{"compound": "CoV3B4", "space_group": "Immm, #71", "method": "PBE", "shear elastic modulus [GPa]": 143.1, "E-modulus [GPa]": 357}
{"compound": "SnFeRh2", "space_group": "I4/mmm, #139", "method": "PBE", "ΔEf [eV atom⁻¹]": -0.28}
{"compound": "CoO2", "space_group": "Pna21, #33", "method": "r2SCAN+U", "density ρ [g/cm^3]": 2.71, "decomposition energy (negative if stable) [meV atom⁻¹]": 381}
{"compound": "Fe2Ga3S7", "space_group": "P1", "method": "r2SCAN+rVV10", "ΔEf [eV atom⁻¹]": -0.68}
{"compound": "Y2LuGe2", "space_group": "P4/mbm, #127", "method": "r2SCAN", "volume [A^3/atom]": 23.8}
{"compound": "V4SiSb2", "space_group": "I4/mcm", "method": "r2SCAN", "largest site-resolved magnetic moment [Bohr magnetons]": 1.49, "spontaneous magnetization [T]": 0.00, "absolute DOS spin polarization at EF [%]": 0.0, "E(lowest non-FM order) − E(FM) [meV per magnetic atom]": -89}
{"compound": "UNa4O5", "space_group": "I4/m, #87", "method": "r2SCAN+rVV10", "density ρ [g/cm^3]": 5.35, "decomposition energy (negative if stable) [meV atom⁻¹]": -70, "crystal binding energy relative to isolated atoms [eV atom⁻¹]": 5.03}
{"compound": "ZrBa2Se4", "space_group": "I4/mmm, #139", "method": "r2SCAN+rVV10", "calculated Eg (direct) [eV]": 0.73}
{"compound": "Mn3AgO6", "space_group": "P2/m, #10", "method": "r2SCAN+U", "calculated VBM–CBM gap [eV]": 0.70}
{"compound": "Os3FeZr2", "space_group": "P63/mmc, #194", "method": "PBE", "volume [A^3/atom]": 16.3}
{"compound": "LiAlF4", "space_group": "P2/c", "method": "r2SCAN", "density ρ [g/cm^3]": 3.15, "decomposition energy (negative if stable) [meV atom⁻¹]": 22, "crystal binding energy relative to isolated atoms [eV atom⁻¹]": 5.08}
{"compound": "Al3TiLa2", "space_group": "R-3m, #166", "method": "r2SCAN", "volume [A^3/atom]": 23.0}
{"compound": "cubic HfSrO3", "method": "r2SCAN", "ε∞ (r2SCAN)": 4.06}
{"compound": "NiFe4P", "space_group": "Cmmm, #65", "method": "r2SCAN", "density ρ [g/cm^3]": 7.67, "decomposition energy (negative if stable) [meV atom⁻¹]": 128, "crystal binding energy relative to isolated atoms [eV atom⁻¹]": 4.55, "electronic density of states at the Fermi level N(EF) [per eV per atom]": 0.53}
{"compound": "Zr4N5", "space_group": "I4/m", "method": "r2SCAN", "volume [A^3/atom]": 13.1}
{"compound": "Zn4KAsP2", "space_group": "P4/mmm, #123", "method": "r2SCANh", "calculated VBM–CBM gap [eV]": 1.14}
{"compound": "TiOBr", "space_group": "Pmmn, #59", "method": "r2SCAN+U+rVV10", "largest site-resolved magnetic moment [Bohr magnetons]": 0.68, "spontaneous magnetization [T]": 0.00, "E(lowest non-FM order) − E(FM) [meV per magnetic atom]": -5}
{"compound": "ErSF", "space_group": "P63mc, #186", "method": "PBE", "ΔEf [eV atom⁻¹]": -2.98}
{"compound": "PuUO4", "space_group": "P4/mmm, #123", "method": "r2SCAN", "density ρ [g/cm^3]": 11.42, "decomposition energy (negative if stable) [meV atom⁻¹]": 2, "crystal binding energy relative to isolated atoms [eV atom⁻¹]": 7.00, "electronic density of states at the Fermi level N(EF) [per eV per atom]": 0.52}
{"compound": "Hg2O", "space_group": "P-1, #2", "method": "r2SCAN+rVV10", "density ρ [g/cm^3]": 12.17, "crystal binding energy relative to isolated atoms [eV atom⁻¹]": 1.73}
{"compound": "ReMoTa2", "space_group": "Fm-3m, #225", "method": "r2SCAN", "net spin moment [Bohr magnetons per atom]": 0.00}
{"compound": "15R-ZnS", "method": "r2SCAN", "shear elastic modulus [GPa]": 35, "E-modulus [GPa]": 92, "observed": "ZnS (F-43m): shear modulus = 30.9 GPa (isotropic average of measured elastic constants), Young's modulus = 74 GPa (polycrystal, standard CVD)"}
{"compound": "WCsCl6", "space_group": "C2/c, #15", "method": "r2SCAN+U+rVV10", "density ρ [g/cm^3]": 3.95, "decomposition energy (negative if stable) [meV atom⁻¹]": -8, "observed": "density = 3.82 g/cm³ (single crystal)"}
{"compound": "MoCs2Cl6", "space_group": "I4/mmm, #139", "method": "r2SCAN+rVV10", "density ρ [g/cm^3]": 3.61, "decomposition energy (negative if stable) [meV atom⁻¹]": -69, "crystal binding energy relative to isolated atoms [eV atom⁻¹]": 3.55}
{"compound": "Be3B2O6", "space_group": "C2", "method": "r2SCAN", "density ρ [g/cm^3]": 3.16, "crystal binding energy relative to isolated atoms [eV atom⁻¹]": 6.44}
{"compound": "AlCoGe", "space_group": "Pnma, #62", "method": "r2SCAN", "volume [A^3/atom]": 14.1}
{"compound": "Al3Ti2", "space_group": "P4/m, #83", "method": "r2SCAN", "volume [A^3/atom]": 15.9}
{"compound": "BiF5", "space_group": "I4/m, #87", "method": "r2SCAN", "F2 release energy [eV per molecule]": 1.20, "first-step weight loss due to F2 release [%]": 12.5}
{"compound": "bunsenite (NiO)", "method": "r2SCAN+rVV10", "largest site-resolved magnetic moment [Bohr magnetons]": 1.57, "spontaneous magnetization [T]": 0.00, "E(lowest non-FM order) − E(FM) [meV per magnetic atom]": -172.8, "observed": "ordered moment = 2 μB (for Ni, bulk)"}
{"compound": "MgNiFeO4", "space_group": "Imma", "method": "r2SCAN+U", "ΔEf [eV atom⁻¹]": -1.73}
{"compound": "TiGa2Fe2N5", "space_group": "P1, #1", "method": "r2SCAN", "calculated Eg (direct) [eV]": 0.70}
{"compound": "MoVMg2O6", "space_group": "R3, #146", "method": "r2SCAN", "net spin moment [Bohr magnetons per atom]": 0.00}